Within DFT (r2SCAN), MgFe2Ge2 [I4/mmm] is found to have a net magnetic moment of 0.90 μB/atom.

Within DFT (r2SCAN), potassium copper zinc fluoride (KCuZnF₆) [Imma] is found to have a calculated least direct gap of 0.91 eV.

In the lab, BaMnO3 (β, hexagonal, P63/mmc) shows a density of 6.11 g/cm³ (X-ray density). 4H-barium manganite was studied in DFT-PBE, where its density equals 6.19 g/cm³, its energy above competing phases equals 30 meV/atom and its cohesive energy equals 5.32 eV/atom.

the Ce-Hg-Cd-Zn compound CeHg₃Cd₂Zn [Fmm2] was studied in DFT-PBE, where its formation energy equals -0.15 eV/atom.

Within DFT (r2SCAN), the Na-Mg-Bi compound NaMgBi [P4/nmm] is found to have a net magnetic moment of 0.00 μB/atom.

Cu2ZnO4 [Fd-3m] was studied in hybrid DFT (HSE06), where its band gap by HSE06 equals 1.61 eV.

Li₇N₂Cl [P3̄m1] was studied in hybrid DFT (HSE06), where its net magnetic moment equals 0.00 μB/atom.

Within r2SCAN+rVV10, cesium silver niobium selenide (Cs₂AgNbSe₄) [Fddd] is found to have a formation energy of -1.11 eV/atom.

calcium lutetium hafnium oxide (CaLu₂HfO₆) [P2₁] was studied in hybrid DFT (HSE06), where its calculated band gap equals 6.56 eV.

In the lab, MnAsO4·H2O (C2/c) shows a volume of 9.94 Å³/atom (4 K, diffraction). MnAsO4·H2O [C2/c] was studied in r2SCAN+U, where its volume equals 10.7 Å³/atom.

PtRhF6 [P-1] was studied in DFT (r2SCAN), where its formation energy equals -1.54 eV/atom.

Within DFT-PBE, cesium sodium gallium fluoride (Cs₂NaGaF₆) [Fm3̄m] is found to have a density of 4.52 g/cm³, an energy above competing phases of 9 meV/atom and a cohesive energy of 4.00 eV/atom.

When RbCoO2 (orthorhombic, Pbca) is measured, the density is 4.46 g/cm³ (powder, directly measured, not X-ray density). Within r2SCAN+rVV10, RbCoO2 [I-42d] is found to have a density of 4.71 g/cm³ and a cohesive energy of 4.35 eV/atom.

Tl2Ag2ZrSe4 [C2/m] was studied in r2SCAN+rVV10, where its density equals 7.79 g/cm³, its energy above competing phases equals 13 meV/atom and its cohesive energy equals 3.83 eV/atom.

lutetium silver selenide (LuAgSe₂) [I4₁/amd] was studied in r2SCAN+rVV10, where its formation energy equals -1.32 eV/atom.

Within DFT (r2SCAN), Mn2Rh2Al [I4/mmm] is found to have a formation energy of -0.69 eV/atom.

Within r2SCAN+U, lithium cobalt indium oxide (Li₂CoInO₄) [P4₁22] is found to have a density of 5.69 g/cm³.

KOsO2F2 [P4/mbm] was studied in r2SCAN+rVV10, where its spin polarisation of a current along its best direction equals 0.0 %, its largest altermagnetic splitting equals 0.00 eV and its mean altermagnetic splitting equals 0.000 eV.

CsCuZrSe3 [Cmcm] was studied in DFT-PBE, where its density equals 5.28 g/cm³, its energy above competing phases equals -61 meV/atom and its cohesive energy equals 4.20 eV/atom.

Within r2SCAN+U, NaNiO3 [P2/m] is found to have a largest atomic moment of 1.09 μB, a magnetisation of 0.20 T, a size of the spin polarisation at Fermi level of 18 % and a lead of parallel spins over the best other order of 117.3 meV per magnetic atom.

Within r2SCAN+U, Mn₃Ge₂O₈ [C2] is found to have a volume of 10.7 Å³/atom.

LaMn3Rh4O12 [Im-3] was studied in r2SCAN+U, where its largest atomic moment equals 3.38 μB, its magnetisation equals 0.00 T and its lead of parallel spins over the best other order equals -10 meV per magnetic atom.

Within r2SCAN+U, zinc manganese oxide (ZnMnO₂) [Cm] is found to have a formation energy of -1.82 eV/atom.

Within hybrid DFT (HSE06), Tl₃SbTeSe₂ [Cm] is found to have a calculated least direct gap of 1.10 eV and a calculated band gap with spin-orbit coupling of 0.87 eV.